{"formula": "EuZn₂P₂", "sg": "P-3m1, trigonal", "xc": "BLYP", "energy of formation [eV/atom]": -0.7}
{"formula": "Pd2Al", "sg": "Pnma", "xc": "vdW-DF3-opt2", "lattice constant a [Å]": 5.440, "lattice constant b [Å]": 4.070, "lattice constant c [Å]": 7.815}
{"formula": "rhombohedral silver tantalate", "sg": "R3c, rhombohedral", "xc": "rVV10", "computed least direct gap [eV]": 2.00}
{"formula": "Na₃Sn₂ClF₆", "sg": "R-3c, rhombohedral", "xc": "MS2", "computed least direct gap [eV]": 3.64}
{"formula": "CsAg₅Te₃", "sg": "P4₂/mnm, tetragonal", "xc": "r²SCAN0", "energy of formation [eV/atom]": -0.5}
{"formula": "orthorhombic palladium monogermanide", "xc": "SCAN", "lattice constant a [Å]": 5.736, "lattice constant b [Å]": 3.550, "lattice constant c [Å]": 6.219, "experimental value": "a = 5.8, b = 3.5 Å (powder, X-ray diffraction, on the paper's own axes)"}
{"formula": "2H-molybdenum diselenide", "xc": "BEEF-vdW", "energy of formation [eV/atom]": -0.6, "experimental value": "formation enthalpy = -234.4 kJ/mol, or -0.8098 eV/atom (298 K, fluorine combustion calorimetry)"}
{"formula": "hexagonal chromium monohydride", "sg": "P6₃/mmc, hexagonal", "xc": "r²SCAN+D4", "lattice constant a [Å]": 2.802, "lattice constant c [Å]": 4.519, "experimental value": "a = 2.727 Å (hcp)"}
{"formula": "perovskite BaZrS3", "sg": "Pnma", "case": "on the r2SCAN+rVV10 structure", "xc": "LC-ωPBE", "computed least direct gap [eV]": 6.33, "experimental value": "band gap = 1.96 eV (orthorhombic perovskite, single crystal, 80 K, photoluminescence)"}
{"formula": "cesium silver bismuth chloride double perovskite", "sg": "Fm-3m, cubic", "case": "lattice parameters and atomic positions from r2SCAN+rVV10", "xc": "LC-ωPBE", "computed band gap [eV]": 7.4, "experimental value": "band gap = 2.77 eV (double perovskite)"}
{"formula": "monoclinic neodymium phosphate", "xc": "HSE06+D3", "isotropic shear modulus [GPa]": 65.5, "isotropic Young's modulus [GPa]": 168, "isotropic Poisson's ratio": 0.286, "elastic constant C11 [GPa]": 281, "elastic constant C12 [GPa]": 72.5, "elastic constant C13 [GPa]": 76.8, "experimental value": "shear modulus = 63 GPa (polycrystal), Young's modulus = 157 GPa (polycrystal)"}
{"formula": "Lu₅Si₃", "sg": "P6₃/mcm, hexagonal", "xc": "r²SCAN+rVV10", "energy of formation [eV/atom]": -0.8}